| Crystal | Symmetry | System | Theory | Remark | Result | experimental value |
|---|---|---|---|---|---|---|
| ordered Sn0.5Ge0.25Si0.25O2 | Cmm2 | neutral point defect V(O) (site 2 of 4), 24-atom cell | PBE | - | largest displacement of a host atom 0.611 Å | - |
| YSc4GaN6 | P2/m | C substituting for N (site 2 of 4), 1 in 12 | SevenNet-l3i5 (machine-learned potential) | - | substitution energy E_sub 3.0 eV | - |
| (11-20) CuPt-ordered GaP0.5As0.5 surface | R3m | 5.9 Å film | PBEsol | - | CBM depth below vacuum 5.0 eV | - |
| TaNb | Pm-3m | - | WC | - | DOS within ~0.4 eV of EF 1.367 states/eV per atom | - |
| AgReO4 | I4_1/a | - | HSE06@PBE | - | computed VBM–CBM gap 3.8 eV | - |
| (10-10) TaN surface | P6_3/mmc | 5.1 Å film | AM05 | - | E_vac − EF 3.3 eV | TaN (phase not stated): work function 4.3 eV (film, approximate, gate metal) |
| MgReN2 | P63/mmc | (11-20) surface, 4.3 Å film | r2SCAN | - | computed VBM–CBM gap 0.0 eV | - |
| InGaAsSb | R3m | Pb substituting for In, 1 in 7 | optB88-vdW | doubtful | DOS within ~0.4 eV of EF 0.164 states/eV per atom | - |
| Al5GaTe3Se3 | - | two-dimensional crystal | HSE06@PBE | doubtful | CBM depth below vacuum 3.3 eV | - |
| ordered In0.5Al0.5As0.5Sb0.25P0.25 | Pm | point defect Si(As) (site 2 of 2), 12.5% Si | PBE | - | a 6.040 Å; unit cell dimension b 4.228 Å; cell length c 8.494 Å; mean distance between the dopant and its 4 nearest neighbours 2.556 Å; relative change in mean atomic volume -0.246 % | - |
| (110) Fe2CoPd surface | P4/mmm | 7.6 Å film | PBE | - | DOS within ~0.2 eV of EF 0.902 states/eV per atom; highest spin magnetic moment among all atomic sites 2.977 μB | - |
| MoSSe | Pm | - | LDA | doubtful | electron effective mass m* 0.53 mₑ | - |
| Lu2O3 | R-3c | - | r2SCAN | - | density ρ 9.721 g/cm^3; average nearest-neighbour interatomic distance 2.181 Å; a 5.631 Å; cell length c 14.85 Å; mean interatomic distance between oxygen and its 4 nearest neighbouring atoms 2.241 Å | Lu2O3 (Ia-3): density 9.41 g/cm³ |
| RbMg4LuSb4 | P2/m | - | RPBE | - | computed VBM–CBM gap 0.3 eV | - |
| (010) OsSbSe surface | P2_1/c | 9.5 Å film | PBE | doubtful: it includes the strain energy of another functional's geometry | surface energy 1.2 J m⁻² | - |
| fcc Al | - | neutral point defect H(i), 27-atom cell, from the pure elements | PBE+D3 | - | formation enthalpy 0.8 eV | - |
| In3NPAs | P3m1 | - | LDA | doubtful: it includes the strain energy of another functional's geometry | E_f 0.0 eV atom⁻¹ | - |
| ordered Hf0.5Ti0.5Ge0.5Si1.5 | - | thin (100)-oriented layer, about 9 Å thick (on the ordered crystal's own axes), with Sn for the outermost Ge | LDA | - | E_vac − EF 4.3 eV | - |
| MgSn3O4 | Pmm2 | neutral Mg-on-Sn antisite (site 2 of 2), 32-atom cell | r²SCAN+D3(BJ) | - | mean outward displacement of first-shell atoms from the defect site 0.011 Å; largest displacement of a host atom 0.303 Å | - |
| (010) AlGa2B3N6 surface | Cm | 12.9 Å film | SCAN | doubtful: the cells may differ in a second way, such as a distortion that only some of them made, so their differences needn't come from the stated change | CBM depth below vacuum 3.0 eV | - |
| CoNiB | Fmmm | - | r2SCAN | - | DOS within ~0.4 eV of EF 0.765 states/eV per atom; spin polarisation near the Fermi level -48.28 %; highest spin magnetic moment among all atomic sites 1.414 μB | - |
| Nowotny–Juza LiZnP | - | neutral point defect V(Li), 24-atom cell | LDA | doubtful | total spin moment per cell 0.319 μB; highest spin magnetic moment among all atomic sites 0.021 μB | - |
| (11-20) ScZnAlO4 surface | R3m | 6.4 Å film | PBEsol | - | computed minimum vertical band gap 3.220 eV | - |
| hcp Li | P63/mmc | W substituting for Li, 1 in 48 | PBEsol | - | a 3.037 Å; cell length c 4.928 Å; mean distance between the dopant and its 12 nearest neighbours 2.859 Å; relative change in mean atomic volume -3.525 % | - |
| ordered InTe0.5Se0.5 | - | two-dimensional crystal | PET-MAD-S 1.6 (machine-learned potential) | - | E_f -0.6 eV atom⁻¹ | - |
| (11-20) Al2CO surface | P-6m2 | 3.5 Å film | PBEsol | - | ionization potential (IP) 5.5 eV | - |
| (001) clinopyroxene MgGeO3 surface | C2/c | 7.6 Å film | PBE0@PBE | - | computed VBM–CBM gap 4.4 eV | bulk MgGeO3 (Pbca): optical gap 5.68 eV (polycrystal, 295 K, diffuse reflectance) |
| TlI | I4/mmm | neutral I vacancy, under +1% of biaxial strain in the (001) plane, 32-atom cell | PBE | - | mean outward displacement of first-shell atoms from the defect site 0.111 Å; largest displacement of a host atom 0.121 Å | - |
| BiSbSeTe2 | Pm | sheet, 2 layers | HSE06@PBE | - | computed minimum vertical band gap 0.759 eV | - |
| (001) ε-FeSi-type NiSi surface | - | 8.9 Å film | LDA | - | E_vac − EF 5.0 eV | NiSi (Pnma): work function 4.84 eV |
| VS2 | P-3m1 | two-dimensional crystal, 1 layer | LDA | - | DOS within ~0.2 eV of EF 0.787 states/eV per atom | - |
| ZrGa3 | I4/mmm | - | PBEsol | - | DOS within ~0.2 eV of EF 0.279 states/eV per atom; average vF 7.307 10⁵ m/s | - |